Simulation summary

MnTe (space group P63/mmc, hexagonal), -1.5% biaxial strain in the (0001) plane
functional: PBEsol
mean carrier speed at the Fermi energy: 3.078 10⁵ m/s
maximum site-projected spin moment: 3.510 μB
strain energy: 2.719 meV atom⁻¹
average of the two in-plane principal stresses (tension taken as positive): -1.091 GPa
observed: MnTe (P63/mmc): ordered moment 4.62 μB (for Mn, at 2 K, by neutron diffraction, on a single crystal)